Computed values

Crystal, Space group, Theory, Volume [Å³ per atom], expt.
CaPb2O2Br2, "C2/m, no. 12", optB86b-vdW, 24.1, -
K2NaInP2, "Ibam, no. 72", DFT-r2SCAN, 27.4, volume 27.34 Å³/atom (diffraction)
Sr16ZnCr7Sb8O48, "I4/m, no. 87", r2SCAN+U, 12.3, -
vysotskite (PdS), P42/m, DFT-r2SCAN, 17.4, volume 17.07 Å³/atom (diffraction)
ZrTaOs, P4/nmm, DFT-r2SCAN, 17.9, -
RbAlMo2O8, P-3m1, r2SCAN+rVV10, 16.2, -
Nd4GeSe3, "I4/mmm, no. 139", DFT-r2SCAN, 27.1, -
CsDyZnO3, "Cmcm, no. 63", DFT-HSE06, 18.3, -
NbRu2Be, "Fm-3m, no. 225", DFT-r2SCAN, 13.5, -
Hf3SnO8, "P2, no. 3", DFT-r2SCAN, 12.2, -
LiCuMnO4, "Imma, no. 74", DFT-r2SCAN, 9.7, -
Sr2PdO3, "Immm, no. 71", DFT-HSE06, 15.0, volume 15.10 Å³/atom (diffraction)
Ca2Ga2Se2S3, "P-3m1, no. 164", DFT-HSE06, 25.4, -
ordered Mn3Ge0.5Si0.5, "P4/mmm, no. 123", DFT-r2SCAN, 12.4, -
Mg2SnGe(SO4)6, R3, r2SCANh, 12.7, -
Fe3Sn4, C2/m, DFT-r2SCAN, 19.1, -